PbCd3S4 (space group Cm) by MACE-MPA-0 (machine-learned potential) => cell volume per atom 27.4 A^3/atom
ordered Sc0.5In0.25Al0.25N (space group R-3m), -1% uniaxial strain along [0001] by PET-MAD-S 1.6 (machine-learned potential) => cell volume per atom 10.8 A^3/atom
SrMgZn2Al2 (space group P-3m1) by r2SCAN meta-GGA => cell volume per atom 21.3 A^3/atom
Ti3Ir2Ga3 (space group P-62m) by r2SCAN meta-GGA => cell volume per atom 15.7 A^3/atom
body-centered cubic wolfram by OFR2 => cell volume per atom 15.8 A^3/atom [experiment: volume 15.85 Å³/atom (298 K, diffraction)]
VCrIr3Mn3 (space group P-6m2) by DFT-LDA => cell volume per atom 12.1 A^3/atom
BaSrZnAg (space group F-43m) by DFT (PBEsol) => cell volume per atom 30.1 A^3/atom
Ca2LaGaN (space group P4/mmm) by r2SCAN meta-GGA => cell volume per atom 23.8 A^3/atom